DFT results

PET-OMat-S (machine-learned potential) run on InAlPSb in Pmm2, +1.2% axial strain in the [001] direction finished: average volume per atom = 28.1 Å^3/atom
PET-MAD-S 1.6 (machine-learned potential) run on copper nickel indium antimonide (Cu3Ni3In2Sb2) in Pmm2, biaxially strained by -3.6% in the (001) plane finished: average volume per atom = 15.6 Å^3/atom
DFT-PBEsol run on scheelite CaWO4 finished: average volume per atom = 12.8 Å^3/atom [expt.: volume = 13.04 Å³/atom (298 K, diffraction)]
DFT-PBEsol run on ZrRh in Pm-3m, at 4 GPa finished: average volume per atom = 16.9 Å^3/atom [expt.: ZrRh (Pm-3m) at ambient pressure: volume = 17.89 Å³/atom (diffraction)]
DFT-PBEsol run on Sr2PtTeO6 in I4/m finished: average volume per atom = 13.8 Å^3/atom
DFT-PBE run on HfNaTeSe in R3m, external pressure of 8 GPa finished: average volume per atom = 22.2 Å^3/atom
SevenNet-0 (machine-learned potential) run on L12 WCo3 finished: average volume per atom = 11.7 Å^3/atom [expt.: WCo3 (P63/mmc): volume = 11.69 Å³/atom (diffraction)]
GFN1-xTB (tight binding) run on niobium molybdenum sulfide (NbMoS4) in P-6m2, -1.5% axial strain in the [11-20] direction finished: average volume per atom = 16.9 Å^3/atom
MEAM (force field) run on FeCoMnNi intermetallic in Pmmm, +1% axial strain in the [100] direction finished: average volume per atom = 11.5 Å^3/atom
DFT (LDA) run on indium gallium aluminum phosphide (InGa2Al2P5) in Imm2 finished: average volume per atom = 20.8 Å^3/atom
MACE-MPA-0 (machine-learned potential) run on TiCoGa5 intermetallic in P4/mmm finished: average volume per atom = 15.2 Å^3/atom
DFT-PBEsol run on cadmium zinc phosphide (CdZn2P2) in P-42m finished: average volume per atom = 19.4 Å^3/atom
DFT-PBE run on calcium lanthanum germanide (Ca3LaGe8) in P-4m2, biaxially strained by +1% in the (100) plane finished: average volume per atom = 24.4 Å^3/atom
SevenNet-0 (machine-learned potential) run on α-Co in P63/mmc, external pressure of 6 GPa finished: average volume per atom = 10.1 Å^3/atom [expt.: Co (P63/mmc) at ambient pressure: volume = 11.08 Å³/atom (diffraction)]
PET-OMAD-S (machine-learned potential) run on tungsten molybdenum oxide (WMoO6) in P4mm finished: average volume per atom = 13.9 Å^3/atom
DFT-PBEsol run on MnPtAgAl intermetallic in F-43m finished: average volume per atom = 14.9 Å^3/atom
SevenNet-l3i5 (machine-learned potential) run on GaAlNP in Pmm2, +1% biaxial strain in the (001) plane finished: average volume per atom = 15.3 Å^3/atom
DFT-PBE run on MgScAlO4 in R3m, +1% biaxial strain in the (0001) plane finished: average volume per atom = 11.2 Å^3/atom
DFT-PBEsol run on Mg5ZnO6 in Cmmm, at 12 GPa finished: average volume per atom = 8.8 Å^3/atom
PET-OMat-S (machine-learned potential) run on VNb2GeSi5 in I4mm, external pressure of 9 GPa finished: average volume per atom = 13.8 Å^3/atom
DFT-PBE run on calcium iron sulfide (CaFe2S4) in I41/amd, external pressure of 6 GPa finished: average volume per atom = 16.4 Å^3/atom
DFT-PBEsol run on copper indium aluminum oxide (Cu2InAlO4) in P-3m1 finished: average volume per atom = 11.7 Å^3/atom
PET-OMat-S (machine-learned potential) run on tantalum niobium arsenide (TaNbAs2) in Pmm2 finished: average volume per atom = 17.7 Å^3/atom
SevenNet-0+D3(BJ) (machine-learned potential) run on BaLa2ZrO6 in P21/c finished: average volume per atom = 17.0 Å^3/atom
PET-OMAD-S (machine-learned potential) run on GeSiO4 in P2/c finished: average volume per atom = 8.4 Å^3/atom
DFT-PBEsol run on CSi3 in R-3m finished: average volume per atom = 15.4 Å^3/atom
DFT-r2SCAN run on SnGeSi in Imm2, +1% uniaxial strain along [100] finished: average volume per atom = 25.7 Å^3/atom
DFT (LDA) run on Si3C2Ge in P3m1 finished: average volume per atom = 12.8 Å^3/atom
PET-OMat-S (machine-learned potential) run on Sb in P4/mmm finished: average volume per atom = 29.6 Å^3/atom [expt.: Sb (R-3m): volume = 30.21 Å³/atom (299 K, diffraction)]
PET-MAD-S 1.6 (machine-learned potential) run on cobalt sulfide (Co3S4) in Fd-3m, biaxially strained by -1% in the (001) plane finished: average volume per atom = 13.9 Å^3/atom [expt.: unstrained Co3S4 (Fd-3m): volume = 14.91 Å³/atom (diffraction)]
PET-OMat-S (machine-learned potential) run on NaZn2Mg2 intermetallic in I4/mmm (remark: doubtful: it relaxed to a cell whose proportions differ from the given one's by over 8%) finished: average volume per atom = 22.8 Å^3/atom
SevenNet-l3i5 (machine-learned potential) run on B1 InN finished: average volume per atom = 13.1 Å^3/atom [expt.: InN (P63mc): volume = 15.39 Å³/atom (diffraction)]